{"formula": "ordered Ta0.5Nb1.5O5", "sg": "Pm", "xc": "MACE-MPA-0 (machine-learned potential)", "remark": "doubtful", "Ta2O5–Nb2O5 mixing energy (Pmmn endmembers as reference) [meV atom⁻¹]": 2.891}
{"formula": "Pt2InAs", "sg": "Pmn21", "case": "(100) surface, 3.7 Å film", "xc": "GGA-PBEsol", "γ_surf [J/m²]": 0.92}
{"formula": "FeCoNi (100) surface", "sg": "I4mm", "case": "d_slab = 3.7 Å", "xc": "GGA-PBE", "average nearest-neighbour interatomic distance [Å]": 2.352, "film thickness (nucleus to nucleus) [Å]": 2.384, "minimum nearest-neighbour distance [Å]": 2.213}
{"formula": "cuprite (Cu2O)", "case": "(111) facet, d_slab = 4.9 Å", "xc": "LDA+U", "ionization energy [eV]": 5.82, "measured": "ionisation energy = 5.78 eV ((111) face, 90 K, 6 eV laser photoemission)"}
{"formula": "LuPd3", "sg": "Pm-3m", "case": "neutral Pd-on-Lu antisite, 32-atom cell, Pd-rich", "xc": "MACE-MPA-0 (machine-learned potential)", "formation enthalpy [eV]": 0.20}
{"formula": "CaMg14Mn", "sg": "Amm2", "case": "neutral C interstitial, 32-atom cell", "xc": "GGA-PBEsol", "remark": "doubtful", "total spin magnetic moment of the cell [μB]": 6.732}
{"formula": "CaTlScN2", "sg": "R3m", "xc": "PET-OMAD-S (machine-learned potential)", "volume per atom [Å³ per atom]": 15.6}
{"formula": "NbWO4 (100) surface", "sg": "P-421m", "case": "d_slab = 9.9 Å", "xc": "GGA-PBEsol", "remark": "doubtful", "density of electronic states g(E) within roughly 0.2 eV on either side of the Fermi level [states/eV per atom]": 0.235}
{"formula": "B2CTe", "sg": "P3m1", "case": "2D sheet, 5L", "xc": "rev-vdW-DF2", "remark": "doubtful: differences from other cells or methods may come from unequal k-meshes, smearings or other settings", "density of electronic states g(E) within roughly 0.2 eV on either side of the Fermi level [states/eV per atom]": 0.260}
{"formula": "CoNiSi4 (11-20) surface", "sg": "R-3m", "case": "d_slab = 3.8 Å", "xc": "GGA-PBEsol", "γ_surf [J/m²]": 1.74}
{"formula": "β-Ge3N4 (0001) surface", "case": "d_slab = 7.7 Å", "xc": "HSE06@PBE", "CBM depth below vacuum [eV]": 4.73}
{"formula": "SiO2", "sg": "I41/amd", "xc": "PW91", "volume per atom [Å³ per atom]": 8.9, "measured": "SiO2 (P3221): volume = 12.57 Å³/atom (diffraction)"}
{"formula": "InGaAlAs3 (11-20) surface", "sg": "P3m1", "case": "d_slab = 6.2 Å", "xc": "HSEsol", "CBM depth below vacuum [eV]": 4.70}
{"formula": "VMnP", "sg": "P4/nmm", "xc": "MACE-MPA-0 (machine-learned potential)", "elastic tensor component C44 [GPa]": 91.85}
{"formula": "Hf2CN", "sg": "P2/m", "case": "S at the N position (site 1 of 2), 1 out of 6", "xc": "r²SCAN", "remark": "doubtful", "energy of substitution [eV]": 2.48}
{"formula": "Al5InN6 (010) surface", "sg": "C2/m", "case": "d_slab = 4.4 Å", "xc": "r²SCAN", "remark": "doubtful: it includes the strain energy of another functional's geometry", "γ_surf [J/m²]": 3.88}